DFT results

Task: estimate the r²SCAN+rVV10 result for CaZrV2O8 (C2/c, monoclinic).
Answer: volume 12.7 Å³/atom

Q: What does r2SCAN meta-GGA give for MgTi3Co4 (R-3m)?
A: The volume is 13.2 Å³/atom.

Q: What does r²SCAN+rVV10 give for Ga4GeSb2Se (I-42m, tetragonal)?
A: The volume is 26.0 Å³/atom.

Q: What does r²SCAN+rVV10 give for Rb4MgF6 (R-3c, rhombohedral)?
A: The volume is 18.3 Å³/atom.

Q: What does r2SCAN meta-GGA give for La2AlTe (Cmcm, orthorhombic)?
A: The volume is 32.5 Å³/atom.

Task: estimate the r²SCAN+rVV10 result for rhombohedral C60 polymer (C).
Answer: volume 9.9 Å³/atom
When C (R-3m) is measured, the volume is 9.95 Å³/atom (diffraction).

Q: What does r²SCAN+rVV10 give for ScAlB4 (Cmmm, orthorhombic)?
A: The volume is 9.3 Å³/atom.

Q: What does r2SCAN meta-GGA give for Rb24La7VSb16O48 (P-3m1)?
A: The volume is 21.1 Å³/atom.

Task: estimate the r2SCAN meta-GGA result for Sc3SbSe2 (R-3m).
Answer: volume 22.4 Å³/atom

Q: What does r2SCAN meta-GGA give for Nb3Al (P63/mmc)?
A: The volume is 17.6 Å³/atom.

Task: estimate the r2SCAN meta-GGA result for CuZn2GaS4 (I-4, tetragonal).
Answer: volume 19.1 Å³/atom
In experiments on CuZn2GaS4 (I-42m), the volume is 19.03 Å³/atom (299 K, diffraction).

Task: estimate the r²SCANh result for CuGaTeS (Cc, monoclinic).
Answer: volume 22.6 Å³/atom